With r2SCAN, we obtain for interstitial He (Heᵢ) in Ni₁₅Sc₆Si₇ (R3̄m) a binding energy of a single interstitial He atom of -1.08 eV, an effective volume of one added helium atom of 2.4 Å^3 and a net cell magnetic moment change ΔM for one added He atom of -0.41 μB. Calculations on VGdO₄ (Ia3̄d) with r2SCAN (remark: the magnetic order is undecided) yield a maximum local magnetic moment of 6.89 μB, a J_s of 0.00 T and an energy of the lowest non-ferromagnetic order relative to the ferromagnetic state of 0.0 meV per magnetic atom. With PBEsol, we obtain for MgLaNaTeO₆ (P2₁) a volume of 12.1 A^3/atom. Calculations on YO (P4/nmm) with r2SCAN+rVV10 yield a magnetic moment of 0.00 μB per atom. Calculations on YCo4Ga (Cccm) with r2SCAN yield a magnetic moment of 1.07 μB per atom. Experiment gives YCo4Ga (alloy, P6/mmm) a saturation moment per atom of 0.7167 μB (4 K, magnetisation to 9 T). With r2SCAN+rVV10, we obtain for Zr₇As₈ (Fm3̄m) a calculated band-gap energy of 0.00 eV. Calculations on V₇ScO₁₉ (R3̄) with DD-r2SCANH yield a calculated band-gap energy of 6.24 eV. Calculations on LaReO₇C (101) (P2₁) with r2SCAN+rVV10 yield a surface energy per unit area of 0.46 J/m2. With HSE06, we obtain for K2Mo6Se3S3 (P-3) a calculated band-gap energy of 0.37 eV. Calculations on CaAc2ZrTe6 (P21/c) with r2SCAN+rVV10 yield an incompressibility of 44 GPa. With r2SCAN, we obtain for LaPb7 (Fm-3m) an incompressibility of 47 GPa. Calculations on BiSnPt₅ (I4/mmm) with r2SCAN yield a modulus of rigidity of 57 GPa and a Young's modulus of elasticity of 156 GPa.